Simulation summary

LDA predicts that a neutral Pt vacancy (site 3 of 3) in Pt3PdSi2 in C222 (24-atom cell) has an electronic DOS in a window of about ±0.4 eV centered on the Fermi energy of 0.346 states/eV per atom.

MEAM (force field) gives a neutral lattice vacancy (site 2 of 2) in 9R lithium metal (48-atom cell, from the pure elements) a defect formation energy of 0.50 eV.

MACE-MPA-0 (machine-learned potential) gives a (001) slab of PtBiTe in P2$_1$3, cubic (13.5 Å film) an E$_{surf}$ of 0.36 J m⁻².

PBEsol gives LiAgCo$_2$O$_4$ in C2/m, monoclinic a formation energy of -1.06 eV atom⁻¹.

r2SCAN gives a (001) slab of TiNiSi$_2$ in Pmmn, orthorhombic (4.8 Å film) an E$_{vac}$ − E$_F$ of 3.87 eV.

PBEsol+D3(BJ) predicts that a neutral Cu interstitial in CuAu-ordered Ga2PAs in P-4m2 (32-atom cell, from the pure elements) (remark: doubtful: it includes the strain energy of another functional's geometry) has a defect formation energy of 2.17 eV.

vdW-DF2 predicts that a neutral C vacancy (next to 4 Nb and 2 Ti) in TiNbC2 in P4/mmm (32-atom cell) has an electronic DOS in a window of about ±0.4 eV centered on the Fermi energy of 0.296 states/eV per atom.

r2SCAN predicts that Zr$_2$Au$_3$In$_3$ in P$\bar{4}$m2, tetragonal has an electronic DOS in a window of about ±0.4 eV centered on the Fermi energy of 0.595 states/eV per atom.

rigid-ion Morse (force field) gives TiSnO$_4$ in I4$_1$/a, tetragonal a volume per atom of 11.5 A^3/atom.

PBE+SOC predicts that PbSnSSe in R3m, rhombohedral (remark: doubtful: it includes the strain energy of another functional's geometry) has a formation energy of -0.45 eV atom⁻¹.

r2SCAN gives PtAl$_7$ in Fmmm, orthorhombic a volume per atom of 15.4 A^3/atom.

LAK gives Ti$_{12}$BCSi$_4$ in P$\bar{6}$2m, hexagonal a theoretical band gap of 0.00 eV.

PBEsol predicts that the (110) surface of B2 AlRu in Pm-3m (4.2 Å film) has an electronic DOS in a window of about ±0.2 eV centered on the Fermi energy of 1.555 states/eV per atom.

PBE gives the (11-20) surface of PbSiGe2 in R3m (6.3 Å film) an E$_{vac}$ − E$_F$ of 4.19 eV.

PBEsol+U predicts that a (010) slab of Ti$_2$N$_2$O in Cmc2$_1$, orthorhombic (6.1 Å film) has an EA of 2.10 eV.

r2SCAN predicts that the (010) surface of GeSnO4 in Cmmm (13.3 Å film) has a theoretical lowest direct bandgap of 1.635 eV.

PBE gives a (11$\bar{2}$0) slab of MgHgZnTe$_3$ in P3m1, trigonal (4.5 Å film) an EA of 3.11 eV.

PBEsol predicts that a neutral As-on-Sb antisite (site 1 of 2) in ordered GaAs$_{0.25}$Sb$_{0.75}$ in Amm2, orthorhombic (32-atom cell, from the pure elements) (remark: doubtful: it includes the strain energy of another functional's geometry) has a defect formation energy of -0.22 eV.

HSE06@PBE gives a (11$\bar{2}$0) slab of BaCa$_2$S$_3$ in P$\bar{3}$m1, trigonal (4.1 Å film) a theoretical band gap of 3.73 eV.

rev-vdW-DF2 gives a neutral Se vacancy (next to 3 Ta) in TaMoSe4 in P-6m2 (24-atom cell, from the pure elements) a defect formation energy of 2.62 eV.

PBE+D3 predicts that a neutral Al vacancy in zinc-blende AlAs in F-43m (54-atom cell, As-rich) (remark: doubtful: it includes the strain energy of another functional's geometry) has a defect formation energy of 3.02 eV.

LDA gives a sheet of WMo3O12 in Cm (2 layers) a m$_e$* of 0.44 m_e.

SevenNet-l3i5+D3(BJ) (machine-learned potential) predicts that InScTe3 in Cm has a lowest optical phonon frequency at Γ (imaginary shown as negative) of 27.15 1/cm.

PBEsol gives a neutral La-on-Pd antisite (6-fold site) in LaPd$_5$ in P6/mmm, hexagonal (36-atom cell) a mean radial shift ⟨Δr⟩ of the defect's first neighbours (negative if inward) of 0.080 Å and a maximum host-atom displacement of 0.292 Å.

PBE0 gives the (100) surface of KLaTi2O6 in I-42m (10.9 Å film) a theoretical lowest direct bandgap of 4.721 eV.

r2SCAN gives Ta$_3$Nb$_3$CN$_5$ in Pm, monoclinic a crystal density of 10.82 g/cm3, an average distance from each atom to its closest neighbor of 2.085 Å, an a-axis lattice constant of 5.217 Å, a lattice parameter b of 2.916 Å, a c of 9.115 Å and a lattice angle β of the conventional cell of 90.04 °.

MACE-MPA-0 (machine-learned potential) gives the neutral H interstitial in ordered Sn$_{0.5}$Ge$_{0.5}$O in P4/nmm, tetragonal (under -0.75% of biaxial strain in the (001) plane, 32-atom cell, from the pure elements) (remark: doubtful: it includes the strain energy of another functional's geometry) a defect formation energy of -0.34 eV.

r2SCAN gives GaNbO4 in I-4m2 a volume per atom of 12.1 A^3/atom. Experiment gives GaNbO4 (C2) a volume of 12.59 Å³/atom (diffraction).

PBEsol gives P substituting for Si (site 2 of 5) in Ge9Si5 in Cm (1 in 15) an a-axis lattice constant of 6.868 Å, a lattice parameter b of 3.954 Å, a c of 22.65 Å, a mean distance between the dopant and its 4 nearest neighbours of 2.417 Å and a change in cell volume per atom of 0.021 %.

revPBE gives a neutral vacancy on the Sb sublattice in B$_2$AsSb in R3m, rhombohedral (28-atom cell) a net spin magnetization integrated over the cell of 1 Bohr magnetons and a highest spin magnetic moment among all atomic sites of 0.131 Bohr magnetons.

PET-OMat-S (machine-learned potential) predicts that a neutral C interstitial in rock-salt TaC in Fm-3m (32-atom cell, Ta-rich) has a defect formation energy of 6.77 eV.

PBE gives Ge substituting for Ga in Cr3Ga in Pm-3n (25% Ge) an electronic DOS in a window of about ±0.4 eV centered on the Fermi energy of 0.676 states/eV per atom.